Computed values

- Li2PbGeSe4 (I-42m): r2SCAN cell volume per atom 24.0 Å³ per atom
- orthorhombic Ti3TaNb2W3Al3 (Imm2), +2% biaxial strain in the (001) plane: N12 cell volume per atom 16.3 Å³ per atom
- rhombohedral Sr2AsI (R-3m), +1.5% uniaxial strain along [1-100]: PBEsol cell volume per atom 34.9 Å³ per atom
- wurtzite BeO: PET-OMAD-S (machine-learned potential) cell volume per atom 6.9 Å³ per atom [observed: volume 6.90 Å³/atom (diffraction)]